Simulation summary

With r2SCANh, we obtain for rock-salt europium monoselenide an elastic stiffness coefficient c33 of 114 GPa, an elastic stiffness coefficient c44 of 24.1 GPa and an elastic stiffness coefficient c66 of 24.1 GPa. In the lab, it shows a C44 of 22.8 GPa (NaCl type, single crystal).

With r2SCAN+D3, we obtain for garnet-type Co3Al2Si3O12 (remark: D3 may have made this false) a unit-cell parameter a of 11.401 Å. When it is measured, a = 11.46 Å (diffraction).

With PBEsol, we obtain for orthorhombic cupric telluride a v_L of 2.61 km s⁻¹, a transverse speed of sound of 1.51 km s⁻¹ and a Debye temperature T_D of 172 K.

Calculations on A15 V3Ir with revTPSS yield a formation energy from the elements of -0.49 eV/atom.

Calculations on ErPt2 (space group Fd-3m) with B3LYP yield a unit-cell parameter a of 7.702 Å. When ErPt2 (Fd-3m) is measured, a = 7.575 Å (diffraction).

Calculations on L12 NbRh3 with r2SCAN yield a cell volume per atom of 14.5 A^3/atom. When NbRh3 (Pm-3m) is measured, the volume is 14.34 Å³/atom (diffraction).

With vdW-DF-cx, we obtain for cristobalite-type BPO4 (space group I-4) a unit-cell parameter a of 4.333 Å and a cell length c of 6.687 Å. Measurements on it find a = 4.33 Å (powder, X-ray diffraction).

With PBEsol, we obtain for α-dibismuth trimolybdenum dodecaoxide a formation energy from the elements of -1.82 eV/atom.